We ran DFT-r2SCAN on Rb3AuH5 in I4/mcm and found that its total magnetic moment per atom is 0.00 μB/atom.
We ran DFT-PBE on PrSF in P4/nmm (remark: 4f moments left out) and found that its total magnetic moment per atom is 0.00 μB/atom.
When GdNi2Ge2 in I4/mmm is calculated with DFT-r2SCAN, the total magnetic moment per atom is 0.00 μB/atom.
When ZrRu2P2 in I4/mmm is calculated with DFT-r2SCAN, the total magnetic moment per atom is 0.00 μB/atom.
We ran r2SCAN+rVV10 on TiTa4C5 in C2/m and found that its total magnetic moment per atom is 0.00 μB/atom.
When SiNH in P213 is calculated with DFT-PBE, the total magnetic moment per atom is 0.00 μB/atom.
We ran DFT-PBE on Cr3C2 in Cmcm and found that its total magnetic moment per atom is 0.00 μB/atom.
When CeLuIr4Si4 in P4/mmm is calculated with DFT-PBE, the total magnetic moment per atom is 0.00 μB/atom.
We ran r2SCAN+D3 on HgIBr in P42mc and found that its total magnetic moment per atom is 0.00 μB/atom.
We ran DFT-r2SCAN on Lu3MgH4 in P4/mmm and found that its total magnetic moment per atom is 0.00 μB/atom.
We ran r2SCAN+U+rVV10 on KMnF4 in P-1 (remark: the magnetic order is undecided) and found that its total magnetic moment per atom is 0.67 μB/atom.
We ran DFT-r2SCAN on Rb2KFeF6 in Fm-3m and found that its total magnetic moment per atom is 0.00 μB/atom.
We ran rev-vdW-DF2 on AgTaS3 in Cmcm and found that its total magnetic moment per atom is 0.00 μB/atom.
We ran DFT-r2SCAN on NiMnSe2 in Pmma and found that its total magnetic moment per atom is 0.00 μB/atom.
We ran DFT-r2SCAN on Ba3Si4H2 in P42/mnm and found that its total magnetic moment per atom is 0.00 μB/atom.
Measurements on NaCrSe2 (R-3m) find a saturation moment per atom of 0.75 μB (single crystal, in a saturating field, 2 K, SQUID magnetometry). When NaCrSe2 in Fd-3m is calculated with DFT-r2SCAN, the total magnetic moment per atom is 0.75 μB/atom.
We ran DFT-r2SCAN on MnPt3Si in P4/nmm and found that its total magnetic moment per atom is 0.00 μB/atom.
When CsCoFeTe3 in Ama2 is calculated with r2SCAN+rVV10, the total magnetic moment per atom is 0.00 μB/atom.
When SrGeN2 in I-42d is calculated with DFT-PBE, the total magnetic moment per atom is 0.00 μB/atom.
We ran r2SCAN+rVV10 on LaNI in C2/m and found that its total magnetic moment per atom is 0.00 μB/atom.
We ran r2SCAN+rVV10 on BaAl2SiS6 in P1 and found that its total magnetic moment per atom is 0.00 μB/atom.
We ran DFT-r2SCAN on ThCoAl2Si in I4mm and found that its total magnetic moment per atom is 0.00 μB/atom.
When MgRhBi in Pnma is calculated with DFT-r2SCAN, the total magnetic moment per atom is 0.00 μB/atom.
We ran r2SCAN+rVV10 on Rb3Y2Cl9 in P321 and found that its total magnetic moment per atom is 0.00 μB/atom.